LaZrPb in P4/nmm by HSE06 → calculated VBM–CBM gap 0.00 eV
RhIn2 in Fm-3m by BEEF-vdW → bulk modulus B 83 GPa
ordered ZnS0.5Te0.5 in P3m1, +2% uniaxial strain along [11-20] by HSE06 → atomic volume 24.6 Å^3/atom
Cd2Ge2AsP3 in C2, +2% uniaxial strain along [100], other dimensions held by vdW-DF-cx → calculated minimum direct energy gap 0.235 eV
AuBiS2 in R-3m, +1.5% biaxial strain in the (0001) plane by LDA → atomic volume 28.0 Å^3/atom
Mg2AgInSe4 in I-42m, -1.5% biaxial strain in the (100) plane by optB86b-vdW → calculated minimum direct energy gap 1.133 eV
rocksalt MgS by PBEsol → atomic volume 17.4 Å^3/atom [measured: volume 17.61 Å³/atom (diffraction)]
NbTiGeSi3 in C2 by PET-OMat-S (machine-learned potential) → isotropic shear modulus μ (Hill approximation) 106.3 GPa, isotropic Young's modulus in the Voigt–Reuss–Hill (VRH) scheme 256.9 GPa, Poisson's ratio from the Hill-averaged bulk and shear moduli 0.208, longitudinal wave velocity of the polycrystalline aggregate 7.236 km s⁻¹, aggregate shear-wave velocity V_S 4.393 km s⁻¹, Θ_D (elastic) 586.5 K